First-principles data

Crystal & Space group & measured & Functional & Remark & top zone-centre optical mode [cm-1] \\
\hline
LaPS & Pnma & - & r2SCAN & without LO-TO splitting & 443 \\
Sr$_3$HfV$_2$O$_9$ & C2 & - & r²SCAN+U & without LO-TO splitting & 853 \\
ZnSb$_2$O$_3$Cl$_2$ & Pnma & - & r²SCAN+rVV10 & without LO-TO splitting & 802 \\
Rb$_2$PbPuSe$_4$ & P2/m & - & r²SCAN+rVV10 & without LO-TO splitting & 160 \\
BaNdInO$_4$ & P2$_1$/c & - & r2SCAN & without LO-TO splitting & 668 \\
La$_2$SnO$_5$ & Pbam & - & r2SCAN & without LO-TO splitting & 594 \\
SrSn4 & Cmcm & - & r2SCAN & without LO-TO splitting & 154 \\
BaCaZnP$_2$ & Cmc2$_1$ & - & r²SCAN+rVV10 & without LO-TO splitting & 314 \\
Ti2Cu & I4/mmm & - & r2SCAN & without LO-TO splitting & 298 \\
C$_2$H$_4$N$_8$O$_2$Zn & C2/c & - & r²SCAN+rVV10 & without LO-TO splitting & 3450 \\
double perovskite Ba$_2$CaMoO$_6$ & - & highest zone-centre phonon 802 cm⁻¹ (powder, Raman) & r2SCAN & has imaginary modes; without LO-TO splitting & 811 \\
Pt$_2$IrO$_6$ & C2/m & - & r²SCAN+rVV10 & without LO-TO splitting & 615 \\